DFT results

## Au2In (I4/mmm, No. 139)
DFT-PBEsol results
remark: doubtful
ρ_calc: 15.05 g/cc

## K2MgTe2 (Ibam, No. 72)
PET-OMAD-S+D3(BJ) (machine-learned potential) results
remark: without LO-TO splitting
maximum zone-center phonon frequency (no LO-TO splitting): 307 cm-1

## CsSnH (Ama2), +0.75% shear strain between [010] and [100]
DD-r²SCANH results
calculated minimum direct energy gap: 1.478 eV

## CaMgSSe (Amm2, No. 38), -3.6% uniaxial strain along [010]
DFT-r2SCAN results
calculated band gap: 2.99 eV

## LaSr (P-6m2, No. 187)
DFT-PBEsol results
atomic volume: 41.3 Å^3/atom

## AuInSc2 (P4/mmm, No. 123)
BLYP results
near-Fermi-level density of states (DOS, window half-width ≈ 0.2 eV): 0.850 states/eV per atom
Voigt–Reuss–Hill shear modulus: 29.65 GPa
Young's modulus E in the Hill approximation: 78.26 GPa
C11: 106.4 GPa
C12: 50.35 GPa
C13: 61.56 GPa

## Al3IrPt2 (Cmmm, No. 65), on the lattice of IrCu2Al3
DFT-r2SCAN results
average distance from each atom to its closest neighbor: 2.557 Å
mean bond length between the Pt site and its 8 nearest neighbours: 2.575 Å

## Ba2Ge4Ni2SbSn (Amm2, No. 38)
DFT-r2SCAN results
minimum optical phonon frequency ω_min at the Γ point (imaginary modes negative): 67.72 cm-1

## ClCsF6 (R-3, No. 148)
DFT-HSE06 results
calculated minimum direct energy gap: 4.602 eV

## Si2N2O (disilicon dinitride oxide) (Cmc2_1, No. 36), +3.38% shear strain between [001] and [100]
DFT-PBEsol results
static dielectric constant: 6.3
expt.: unstrained Si2N2O (orthorhombic, Cmc21): static permittivity 6.1 (ceramic, sintered with Li2O additive)

## wurtzite-derived N3PZn2, -1% uniaxial strain along [100]
DFT-r2SCAN results
lattice parameter a: 9.235 Å
b-axis lattice constant: 5.466 Å
c-axis lattice parameter: 4.940 Å
ρ_calc: 5.427 g/cc
average distance from each atom to its closest neighbor: 1.752 Å
smallest first-neighbour distance of phosphorus: 1.611 Å
expt.: N3PZn2 (Cmc21): a = 9.418, b = 5.44, c = 4.948 Å (powder X-ray diffraction, on the paper's own axes)

## ZnHg2TeSSe (P21)
DFT-r2SCAN results
remark: doubtful: the gap is so narrow that the bands may be inverted
mh* (harmonic average over directions): 0.076 m_e